Calculated properties

Compound  Space group  Case  Method  Volume [Å³ per atom]  experimental value
O3 Pb1 Ti1  Amm2  -  DFT (LDA)  12  O3 Pb1 Ti1 (P4mm): volume 12.63 Å³/atom (diffraction)
O5 Sn1 W1  Cm  +1.5% biaxial strain in the (001) plane  PET-MAD-S 1.6 (machine-learned potential)  13  -